First-principles data

With r2SCAN+rVV10, we obtain for rhombohedral Al3NiTa2 [R-3m, rhombohedral] a volume of 14.5 Å³/atom.

Calculations on tetragonal Sn2YAl [I4/mmm, tetragonal] with DFT-PBEsol yield a volume of 22.9 Å³/atom.

Calculations on cubic In2Lu6O [Fm-3m, cubic] with vdW-DF2 yield a volume of 24.9 Å³/atom.

With PBEsol+D3(BJ), we obtain for hexagonal calcium nitride (Ca3N2) [P6_3/mmc, hexagonal] a volume of 18.1 Å³/atom.

Calculations on rhombohedral Y3Se2SF3 [R32, rhombohedral] with r2SCAN+SOC yield a volume of 17.8 Å³/atom.

Calculations on hexagonal W2ScB6 [P6/mmm, hexagonal] with LAK yield a volume of 9.0 Å³/atom.

Calculations on triclinic Sn3Pb3Se4S2 [P1, triclinic] with r2SCAN+rVV10 yield a volume of 28.0 Å³/atom.

Calculations on trigonal InAgAu2Pd [P3m1, trigonal] with DFT-r2SCAN yield a volume of 19.6 Å³/atom.

With DFT-PBEsol, we obtain for hexagonal CdBaOTe [P6_3mc, hexagonal] a volume of 27.4 Å³/atom.

Calculations on CaInGeH [P3m1] with DFT-PBEsol yield a volume of 19.6 Å³/atom.

In the lab, Si (Fd-3m) shows a volume of 20.02 Å³/atom (298 K, diffraction). With optB88-vdW, we obtain for Si [Cmcm] a volume of 15.7 Å³/atom.

Calculations on monoclinic Ag3Hg2 [C2/m, monoclinic] with vdW-DF-cx yield a volume of 17.7 Å³/atom.

Calculations on trigonal AlSiP [P3m1, trigonal] (-4.5% [0001] uniaxial strain) with DFT (LDA) yield a volume of 19.4 Å³/atom.

Calculations on monoclinic GaNaSe2O8 [C2/m, monoclinic] with DFT-HSE06 yield a volume of 13.5 Å³/atom.

Calculations on tetragonal Rh2FeTa [P4/mmm, tetragonal] with DFT-HSE06 (remark: doubtful) yield a volume of 14.3 Å³/atom.

Calculations on orthorhombic CdAuCsSe2 [Cmme, orthorhombic] (-0.75% biaxial strain parallel to (001)) with DFT-PBEsol yield a volume of 29.7 Å³/atom.

Calculations on tetragonal ordered Cs1.5Rb0.5Te [P-4m2, tetragonal] with vdW-DF3-opt1 yield a volume of 54.5 Å³/atom.

Calculations on trigonal Al6P2AsSb3 [P3m1, trigonal] (+1.5% biaxial strain parallel to (11-20)) with r2SCAN+D3(BJ) yield a volume of 25.4 Å³/atom.

With PBEsol+SOC, we obtain for tetragonal Zn4RbP2As [P4/mmm, tetragonal] a volume of 20.7 Å³/atom.

In experiments on Li3Sb (Fm-3m), the volume is 17.75 Å³/atom (diffraction). With DFT-r2SCAN, we obtain for cubic lithium antimonide (Li3Sb) [Pm-3n, cubic] a volume of 17.9 Å³/atom.

With DFT-PBEsol, we obtain for cubic Zn4LuCa [F-43m, cubic] a volume of 18.1 Å³/atom.

With AM05, we obtain for tetragonal NiFe2Hf3 [P4/mmm, tetragonal] a volume of 15.0 Å³/atom.

Calculations on orthorhombic MoW2Ta3 [Cmm2, orthorhombic] with HISS yield a volume of 16.7 Å³/atom.

Calculations on tetragonal Al6RuIrTi [P4mm, tetragonal] with DFT-r2SCAN yield a volume of 17.7 Å³/atom.